UIr3B2 in P6/mmm, +0.5% uniaxial strain along [0001] / PET-OMat-S (machine-learned potential) / mean atomic volume 14 Å^3/atom; vs measured: unstrained UIr3B2 (P6/mmm): volume = 13.24 Å³/atom (diffraction)
tetragonal V₄Ta₅ in I4/mmm, no. 139 / DFT-PBEsol / mean atomic volume 16 Å^3/atom
hexagonal Zr₃S in P6₃22, no. 182 / SevenNet-0 (machine-learned potential) (remark: doubtful: it relaxed to a cell whose proportions differ from the given one's by over 8%) / mean atomic volume 22 Å^3/atom
Nb7Sn in I4/mmm, +1.2% biaxial strain in the (110) plane / MACE-MPA-0 (machine-learned potential) / mean atomic volume 19 Å^3/atom
tetragonal Zr₅Cu₃ in P4/mmm, no. 123, +1.5% biaxial strain in the (001) plane / DFT-PBEsol / mean atomic volume 18 Å^3/atom
rhombohedral Ru₂Co₄Ag in R3m, no. 160 / DFT-PBEsol / mean atomic volume 12 Å^3/atom
orthorhombic W₂Ru₂Cu₃Ni in Fmmm, no. 69 / DFT-r2SCAN / mean atomic volume 13 Å^3/atom
Sr2Bi2O2Se3 in C2/m, at 6 GPa / DFT-HSE06 / mean atomic volume 22 Å^3/atom; vs measured: Sr2Bi2O2Se3 (P21/c) at ambient pressure: volume = 24.33 Å³/atom (295 K, diffraction)
orthorhombic ScRu₂BP in Cmcm, no. 63 / DFT-HSE06 / mean atomic volume 14 Å^3/atom
orthorhombic ThBi in Imma, no. 74 / DFT-r2SCAN / mean atomic volume 31 Å^3/atom
Cs2NiRhS4 in P2/c, -1% uniaxial strain along [010] / DFT-PBEsol / mean atomic volume 21 Å^3/atom
hexagonal Ni₇Si in P6̄m2, no. 187 / DFT-r2SCAN (remark: doubtful) / mean atomic volume 10 Å^3/atom